Simulation summary

Q: What does optB88-vdW give for MoTiAl2 in P4/mmm, no. 123?
A: The formation energy is -0.31 eV/atom.

Q: What does r²SCAN give for Co2NiGe2 in R3m, no. 160 (uniaxially strained by -1.6% along [11-20])?
A: The mean transverse strain is 0.668 %.

Q: What does r²SCAN give for ordered Hg0.75Mg0.25Se0.25Te0.75 in Pmm2, no. 25?
A: The density is 6.739 g/cm³, the mean distance to the nearest neighbour is 2.742 Å, the lattice constant a is 4.586 Å, the lattice constant b is 9.122 Å, the lattice constant c is 6.408 Å and the mean distance from the Mg site to its 4 nearest neighbours is 2.784 Å.

Task: estimate the PBEsol result for W3Ni2 in C2/m, no. 12.
Answer: formation energy 0.02 eV/atom

Task: estimate the PBEsol result for SrGa3Al4 in P4/mmm.
Answer: formation energy -0.21 eV/atom

Task: estimate the r²SCAN result for CsSnSe3 in P-1, no. 2.
Answer: volume 36.4 Å³/atom

Task: estimate the PBEsol result for Hf4PtPd in P4/mmm, no. 123 (uniaxially strained by -1.2% along [001]) (remark: without LO-TO splitting).
Answer: highest zone-center phonon frequency 177 cm-1

Task: estimate the PBEsol result for MoCuZn2 in P4/mmm, no. 123.
Answer: elastic constant C13 140.2 GPa, elastic constant C33 189.9 GPa, elastic constant C44 103.1 GPa, Drude plasma energy (mean over directions) 6.314 eV, Drude plasma energy (in the basal plane) 6.681 eV and Drude plasma energy (along c) 5.509 eV

Task: estimate the PBEsol result for Th2As2Se in P-3m1, no. 164.
Answer: volume 26.6 Å³/atom

Q: What does r²SCAN give for ilmenite-type lithium niobate in R-3, no. 148?
A: The energy relative to the P4mm structure is -52.84 meV/atom.

Task: estimate the HSE06 result for chalcopyrite AgAlSe2 in I-42d.
Answer: theoretical band gap 2.32 eV
In experiments on it, the band gap is 2.55 eV.

Q: What does LDA give for NbNi6Si in P-6m2, no. 187?
A: The density of states within about 0.2 eV of the Fermi level is 0.404 states/eV per atom.